{"compound": "Ba2GaSbO6", "space_group": "P4/mmm", "method": "DFT-PBE", "V/N [A^3/atom]": 14}
{"compound": "In2AlP2As", "space_group": "Imm2", "method": "MACE-MPA-0 (machine-learned potential)", "V/N [A^3/atom]": 25}
{"compound": "cubic perovskite BaTiO3", "system": "+1% biaxial strain in the (001) plane", "method": "PET-OMAD-S (machine-learned potential)", "V/N [A^3/atom]": 13, "expt.": "unstrained BaTiO3 (Pm-3m): volume 12.87 Å³/atom (diffraction)"}
{"compound": "WMoS3Se", "space_group": "P3m1", "method": "PBE+D3(BJ)", "V/N [A^3/atom]": 18}
{"compound": "Li", "space_group": "Im-3m", "method": "DFT-PBE", "V/N [A^3/atom]": 20, "expt.": "volume 21.61 Å³/atom (293 K, diffraction)"}
{"compound": "GaVGe2", "space_group": "P3m1", "method": "PET-OMat-S (machine-learned potential)", "V/N [A^3/atom]": 18}
{"compound": "TiPdTe2S2", "space_group": "P2/m", "method": "PET-OMat-S (machine-learned potential)", "V/N [A^3/atom]": 23}
{"compound": "Be2YNbSi2", "space_group": "P-3m1", "system": "+2% biaxial strain in the (0001) plane", "method": "MACE-MPA-0 (machine-learned potential)", "V/N [A^3/atom]": 15}
{"compound": "rhombohedral Bi2Se3", "space_group": "R-3m", "method": "PBEsol+D3(BJ)", "V/N [A^3/atom]": 27, "expt.": "volume 28.38 Å³/atom (diffraction)"}
{"compound": "cassiterite (SnO2)", "method": "DFT-PBEsol", "V/N [A^3/atom]": 12, "expt.": "volume 11.97 Å³/atom (diffraction)"}
{"compound": "Li2ZrTeO6", "space_group": "R3", "system": "+0.8% biaxial strain in the (0001) plane", "method": "SevenNet-0 (machine-learned potential)", "V/N [A^3/atom]": 11, "expt.": "unstrained Li2ZrTeO6 (R3): volume 10.69 Å³/atom (diffraction)"}
{"compound": "In4Ga3P2As5", "space_group": "R3m", "system": "+2.4% biaxial strain in the (0001) plane", "method": "MACE-MPA-0 (machine-learned potential)", "V/N [A^3/atom]": 27}
{"compound": "Sr2TiSnO6", "space_group": "P4/mmm", "system": "at 2.5 GPa", "method": "MACE-MPA-0 (machine-learned potential)", "V/N [A^3/atom]": 13}
{"compound": "AlB3N4", "space_group": "P-43m", "system": "+4.5% uniaxial strain along [111]", "method": "SevenNet-0 (machine-learned potential)", "V/N [A^3/atom]": 7}
{"compound": "InCuNiSn", "space_group": "Pmm2", "method": "DFT-PBE", "V/N [A^3/atom]": 18}
{"compound": "Co3PdSi4", "space_group": "R3", "method": "GFN1-xTB (tight binding)", "V/N [A^3/atom]": 12}
{"compound": "AlInGa2P3As", "space_group": "Ima2", "method": "DFT-PBEsol", "V/N [A^3/atom]": 22}
{"compound": "FeSi-type RuGe", "system": "at 2 GPa", "method": "BLYP", "V/N [A^3/atom]": 16}
{"compound": "WCo3PtNi3", "space_group": "P-4m2", "system": "-1% uniaxial strain along [110]", "method": "DFT-PBEsol", "V/N [A^3/atom]": 11}
{"compound": "graphite (C)", "space_group": "P63/mmc", "system": "-0.5% biaxial strain in the (0001) plane", "method": "optB88-vdW", "V/N [A^3/atom]": 9, "expt.": "unstrained C (P63/mmc): volume 8.82 Å³/atom (diffraction)"}
{"compound": "InGaAl2P4", "space_group": "P-4m2", "method": "GFN1-xTB (tight binding)", "V/N [A^3/atom]": 23}
{"compound": "TiGaAl", "space_group": "I41md", "system": "+1% uniaxial strain along [001]", "method": "DFT-PBEsol", "V/N [A^3/atom]": 15}
{"compound": "V3N5", "space_group": "Cmcm", "method": "DFT-PBEsol", "V/N [A^3/atom]": 10}
{"compound": "D022 VNi3", "system": "at 16 GPa", "method": "DFT-PBE", "V/N [A^3/atom]": 11, "expt.": "VNi3 (I4/mmm) at ambient pressure: volume 11.31 Å³/atom (diffraction)"}
{"compound": "GeTiO4", "space_group": "Cmmm", "method": "SevenNet-l3i5 (machine-learned potential)", "V/N [A^3/atom]": 10}
{"compound": "LaLuTa2O8", "space_group": "P2", "method": "DFT-r2SCAN", "V/N [A^3/atom]": 13}
{"compound": "B2 MgAg", "space_group": "Pm-3m", "method": "TPSS", "V/N [A^3/atom]": 18, "expt.": "volume 17.64 Å³/atom (diffraction)"}
{"compound": "rhombohedral LaOF", "space_group": "R-3m", "method": "r2SCAN+rVV10", "V/N [A^3/atom]": 16, "expt.": "volume 15.96 Å³/atom (diffraction)"}
{"compound": "K2SnGeCl6", "space_group": "Pm", "system": "-0.75% biaxial strain in the (100) plane", "method": "DFT-r2SCAN", "V/N [A^3/atom]": 30}
{"compound": "Se", "space_group": "P3121", "method": "PBE+D3(BJ)", "V/N [A^3/atom]": 24, "expt.": "volume 26.10 Å³/atom (diffraction)"}
{"compound": "B2NP", "space_group": "P-3m1", "system": "at 1 GPa", "method": "r2SCAN+rVV10", "V/N [A^3/atom]": 10}
{"compound": "C-type Sc2O3", "method": "MACE-MPA-0 (machine-learned potential)", "V/N [A^3/atom]": 12, "expt.": "volume 11.92 Å³/atom (diffraction)"}